Computed values

When Zn2Mg2BeTe5 (space group R3m, no. 160) is calculated with HISS, the calculated band gap E_g is 2.98 eV.
When LaAu2Zn2B (space group P4/mmm) is calculated with HSE06, the calculated band gap E_g is 0.00 eV.
We ran HSE06 on Sr5CaAg4Hg2 (space group C2/m) and found that its calculated band gap E_g is 0.00 eV.
When Nb2AuC (space group R-3m) (+1.5% biaxial strain in the (10-10) plane) is calculated with r²SCAN-L, the calculated band gap E_g is 0.00 eV.
We ran mTASK on γ-H4NBr (space group P4/nmm) (+1.5% uniaxial strain along [100], other dimensions held) and found that its calculated band gap E_g is 8.25 eV.
We ran HSE12+SOC on Lu5InWO12 (space group P1) and found that its calculated band gap E_g is 4.72 eV.
We ran DD-RSH-CAM on InGa2Al3P6 (space group P3m1) and found that its calculated band gap E_g is 2.08 eV.
When AuSi (space group Immm, no. 71) (with the lattice vectors of CuSi) is calculated with HSE06, the calculated band gap E_g is 0.00 eV.
When ilmenite-type TiNiO3 is calculated with HSE06 (remark: not the ground state), the calculated band gap E_g is 4.07 eV.
When BaAl2O4 (P63) is measured, the optical gap is 6.5 eV (roughly, at 10 K, by ultraviolet excitation spectroscopy, on a powder). When BaAl2O4 (space group P6322) (+5.4% shear strain between [1-100] and [0001]) is calculated with PBEsol, the calculated band gap E_g is 4.16 eV.
We ran mBJ on LiRbCl2 (space group P4/nmm, no. 129) and found that its calculated band gap E_g is 7.62 eV.
When HfZr4MoN6 (space group P3m1) is calculated with LDA, the calculated band gap E_g is 0.00 eV.
We ran mBEEF on PbZrSr2O6 (space group P21/c, no. 14) and found that its calculated band gap E_g is 2.67 eV.
When V4I3Br5 (space group Cm, no. 8) is calculated with DD-r²SCANH (remark: not the ground state), the calculated band gap E_g is 4.17 eV.
When Sn5C3Si2 (space group Cm) is calculated with HISS, the calculated band gap E_g is 0.00 eV.
When RhAuTe2 (space group R-3m, no. 166) is calculated with MS1, the calculated band gap E_g is 0.00 eV.